Calculated properties

[PET-OMAD-S (machine-learned potential)] Li₂YLuPt₂Ge₂ in P4̄m2, tetragonal: volume = 16.6 Å³/atom
[PBEsol] Rb3TaSe3Te in Cmc21: volume = 36.6 Å³/atom
[SevenNet-l3i5+D3(BJ) (machine-learned potential)] WMoS₃Se in P2/m, monoclinic: volume = 17.9 Å³/atom
[HSE06] HgGa₄Sb₄Te in R3m, rhombohedral: volume = 30.1 Å³/atom
[PBEsol] ZnScAlSnN4 in Pm: volume = 12.8 Å³/atom
[HSE06] Rb2PdBr2ClI in Amm2: volume = 39.5 Å³/atom
[HSE06+D3] Lu₅SbTeO₁₂ in P1, triclinic: volume = 13.1 Å³/atom
[PET-OMat-S (machine-learned potential)] Nb2Cr6Sn in Immm: volume = 14.1 Å³/atom
[optB88-vdW] CsTlK2S2 in Pmn21: volume = 32.5 Å³/atom
[r²SCAN] Au₃Ag₂Zn₂ in C2/m, monoclinic: volume = 16.5 Å³/atom
[PBEsol] SrMgPdGe2 in I-4m2: volume = 20.3 Å³/atom
[PBEsol] CoTi₂Ge₂ in P4/mbm, tetragonal: volume = 14.3 Å³/atom
[r²SCAN] La₂Co₂Ge₂N in C2/m, monoclinic: volume = 18.0 Å³/atom
[PBEsol] CuInSeS in Cc, monoclinic: volume = 22.3 Å³/atom
[PBEsol] YRhGa in Pnma: volume = 18.4 Å³/atom
[PBEsol] Ba2AgCuO4 in P4/mmm: volume = 15.5 Å³/atom
[HSE06] CdInPSe in R3m, rhombohedral: volume = 27.2 Å³/atom
[r²SCAN] BaSrPtSi in R3m, rhombohedral: volume = 35.1 Å³/atom
[HSE06] Sc₆HfZr in Pmm2, orthorhombic: volume = 24.4 Å³/atom
[PET-MAD-S 1.6 (machine-learned potential)] Fr8Pd4SbAs3 in Imm2: volume = 37.4 Å³/atom
[r²SCAN] CuAl₆ in R3̄, rhombohedral: volume = 15.2 Å³/atom
[PBEsol] MgAgPdZn in Pmmm, orthorhombic: volume = 15.3 Å³/atom
[r²SCAN] OsInO₄ in P2₁/c, monoclinic: volume = 12.0 Å³/atom
[SevenNet-l3i5 (machine-learned potential)] CdSrCa3O5 in Cm: volume = 14.7 Å³/atom
[HSE12s] HfZr₅GaBi₂ in Amm2, orthorhombic: volume = 22.5 Å³/atom
[r²SCAN] CaAgAu₃P₂ in Amm2, orthorhombic: volume = 19.0 Å³/atom
[PET-OMat-S (machine-learned potential)] Ti₂MoGe₂Si₄ in C222, orthorhombic: volume = 14.5 Å³/atom
[PET-OMat-S (machine-learned potential)] SrPd₂Sb in Pmmn, orthorhombic: volume = 24.1 Å³/atom
[SevenNet-l3i5 (machine-learned potential)] rock-salt tin(II) telluride in Fm3̄m, cubic: volume = 33.0 Å³/atom; vs observed: volume = 31.11 Å³/atom (diffraction)
[PBEsol] GaPtAg₆ in P4/mmm, tetragonal: volume = 16.2 Å³/atom
[PET-OMAD-S (machine-learned potential)] CaMgAuIn in C2/m, monoclinic: volume = 23.2 Å³/atom
[PBEsol] ZnCdSn2As4 in I-4: volume = 26.4 Å³/atom